How well do first-principles methods describe KMgBi (P4/nmm)?

Lattice constant c
- calculated, hybrid DFT (HSE06): 8.447 Å
- calculated, DFT (r2SCAN): 8.398 Å
- calculated, DFT (PBE): 8.477 Å
- calculated, DFT (PBEsol): 8.349 Å
- experiment: 8.382 Å
- experiment: 8.377 Å (295 K, powder X-ray diffraction)

Lattice constant a
- calculated, DFT (r2SCAN): 4.899 Å
- calculated, hybrid DFT (HSE06): 4.898 Å
- calculated, DFT (PBEsol): 4.865 Å
- calculated, DFT (PBE): 4.933 Å
- experiment: 4.881 Å
- experiment: 4.881 Å (295 K, powder X-ray diffraction)